First-principles data

Calculations on cadmium diarsenide (space group I4122) (-1.6% uniaxial strain parallel to [001]) with HSE yield a lattice constant a of 8.109 Å, a lattice constant c of 4.632 Å, a density of 5.718 g/cm³, a mean distance to the nearest neighbour of 2.528 Å, a shortest distance from Cd to its first shell of neighbours of 2.719 Å and a longest distance from Cd to its first shell of neighbours of 2.719 Å. Experimentally, unstrained CdAs2 (I4122) has a = 7.954, c = 4.678 Å. Experimentally, unstrained CdAs2 (tetragonal, I4122) has a density of 5.8 g/cm³.

With r²SCAN, we obtain for Mo3V2 (space group R-3m) a volume of 15 Å³/atom.

Calculations on Cd2PPbSb3Sn (space group P1) with PET-OMAD-S (machine-learned potential) yield a formation energy of 0.1 eV/atom.

Calculations on AgCuGa4 (space group P4/mmm) with HSE yield a formation energy of 0.0 eV/atom.

With AM05, we obtain for Ag5SbZr (space group P4/mmm) a volume of 20 Å³/atom.

Calculations on AsSbSr (space group P3m1) (at the lattice parameters of BaSbAs) with r2SCAN+D3(BJ) (remark: doubtful) yield a mean Fermi velocity of 5.560 10⁵ m/s.

With r²SCAN, we obtain for Au3Ba2Ga (space group Pmm2) (remark: without LO-TO splitting) a highest zone-center phonon frequency of 174 cm-1.

With HSE, we obtain for AgRhS4Sn (space group Imma) a computed band gap of 1.6 eV.

Calculations on Al2WZn (space group I-4m2) with GGA-PBEsol yield a volume of 14 Å³/atom.

With GGA-PBEsol, we obtain for wurtz-stannite Ag2CdS4Si (+2.4% biaxial strain parallel to (010)) a volume of 22 Å³/atom.

With r2SCAN+rVV10, we obtain for Zr2PbO2 (space group I4/mmm) a density of states within about 0.4 eV of the Fermi level of 0.427 states/eV per atom.

Calculations on Al2C2MoNb3 (space group P3m1) with PET-OMAD-S (machine-learned potential) yield a volume of 14 Å³/atom.